1T-platinum disulfide, applied [1-100]–[0001] shear of +2.25% | DFT (LDA) | computed energy band gap 0.5 eV [observed: unstrained PtS2 (P-3m1): band gap 0.95 eV]
Cu₂Ni₉Fe in P4/mmm, no. 123 | PBEsol+DMFT | largest paramagnetic-state d-shell local moment at long times 2.476 μB | maximum equal-time d-shell moment 2.715 μB
CdGaAsSe in R3m | vdW-DF2 | computed energy band gap 0.0 eV
ZrHfPb₂O₆ in P4/mmm, no. 123 | DFT-PBEsol | volume per atom 14 Å3/atom
Ti₂FeSi₂ in C2/m, no. 12 | DFT-PBEsol | reflectivity at 589 nm 49.88 % | n(589 nm) 3.071 | n(193 nm) 2.073 | optical constant k at λ = 193 nm 2.076
Y₃AsS in P2₁/m, no. 11 | DFT (LDA) | density of states within about 0.2 eV of the Fermi energy 0.712 states/eV per atom
Cu₂Pd₄YSi in R-3m, no. 166 | DFT (LDA) | density of states within about 0.2 eV of the Fermi energy 0.470 states/eV per atom
Sn₄CdZn₃As₆Sb₂ in P1, no. 1 | DFT-PBEsol | volume per atom 27 Å3/atom
B₄N₃Sb in Amm2, no. 38 | PET-OMAD-S (machine-learned potential) | volume per atom 11 Å3/atom
TiPd2O6 in P-31m | DFT-r2SCAN | shear modulus (VRH average) 111.8 GPa | Young's modulus (Voigt–Reuss–Hill average) 288.4 GPa | elastic stiffness coefficient c11 404.7 GPa | elastic stiffness coefficient c12 170.8 GPa | elastic stiffness coefficient c13 178.0 GPa
Co₃ScB₂ in P6/mmm, no. 191 | WC | volume per atom 10 Å3/atom [observed: volume 10.27 Å³/atom (diffraction)]
MnRb₂Br₄ in I4/mmm, no. 139 | DFT-r2SCAN (remark: not the ground state) | shear modulus (VRH average) 8.25 GPa | Young's modulus (Voigt–Reuss–Hill average) 21.66 GPa | elastic stiffness coefficient c11 35.98 GPa | elastic stiffness coefficient c12 8.80 GPa | elastic stiffness coefficient c13 12.02 GPa | elastic stiffness coefficient c33 36.31 GPa
Mn₂PdFeN in P4/mmm, no. 123 | DFT-PBEsol | ρ_calc 8.498 g/cm³ | nearest-neighbor distance averaged over all atoms 2.061 Å | length of lattice vector a 3.859 Å | unit-cell edge length c 3.755 Å | ⟨d_NN⟩ (Mn site, 2-fold coordination) 1.929 Å
C24H15F6O8PS8 in P-1 | HSE06+D3 | volume per atom 12 Å3/atom
SnTi₂Pb₃O₉ in Cm, no. 8, uniaxial [001] strain of -4.5% | HSEsol | computed energy band gap 3.4 eV
C₂H₈IN in C2/m, no. 12, external pressure of 4.5 GPa | HSE06+D3(BJ) | electron band mass 0.61 m₀
CsIF6 in R-3m | PET-MAD-S 1.6 (machine-learned potential) | formation energy from the elements -2.0 eV atom⁻¹
Al₂NbHf₅C₄ in P3m1, no. 156 | DFT (LDA) | density of states within about 0.4 eV of the Fermi energy 0.281 states/eV per atom
InZnPt₂Mg₂ in P-4m2, no. 115 | DFT (LDA) | formation energy from the elements -0.5 eV atom⁻¹
PtN2O2 in R-3m, +2.4% uniaxial strain along [1-100] | TASK | onset of the high-absorption region (α ≥ 10/μm) 2.661 eV | reflectivity at 589 nm 18.94 % | n(589 nm) 2.541 | optical constant k at λ = 589 nm 0.000 | n(193 nm) 1.587 | optical constant k at λ = 193 nm 0.696
C₈H₁₂N₄ in P-1, no. 2, uniaxial [001] strain of +1.2% | rVV10 (remark: doubtful) | electron band mass 3.68 m₀
Pb4GeSTe4 in I4mm | DFT-r2SCAN | volume per atom 33 Å3/atom
VBaO₂H in P4/mmm, no. 123, fixed SrVO₂H cell | DFT-PBEsol | density of states within about 0.4 eV of the Fermi energy 0.440 states/eV per atom | largest local spin magnetic moment μ_spin 0.843 μB
InB3P3As in Cm | vdW-DF-C09 | density of states within about 0.2 eV of the Fermi energy 0.044 states/eV per atom
fcc platinum | DFT-PBEsol | density of states within about 0.2 eV of the Fermi energy 1.823 states/eV per atom | mean magnitude of the group velocity on the Fermi surface 4.226 10⁵ m/s
NiIr₅ in Cmmm, no. 65 | DFT-PBEsol | volume per atom 14 Å3/atom
WV₂SiGe₅ in P1, no. 1 | DFT-HSE06 | computed energy band gap 0.0 eV
CoZrGe₂ in P4/nmm, no. 129 | DFT-PBEsol | B_0 140 GPa
GaPt₂Fe in P4/mmm, no. 123 | DFT-r2SCAN | magnetization M 0.8 μ_B/atom
K2Li4SbAs in Pmm2, +2.25% biaxial strain in the (001) plane | MACE-MPA-0 (machine-learned potential) | total energy per atom referenced to zero strain 4.211 meV atom⁻¹ | mean biaxial stress (tension positive) 1.146 GPa
ZrS₂ (zirconium disulfide) in R-3m, no. 166 | DFT-HSE06 | computed smallest direct gap 2.435 eV
CsRbH2Cl4 in I422, at 1.5 GPa | DFT-PBEsol | volume per atom 25 Å3/atom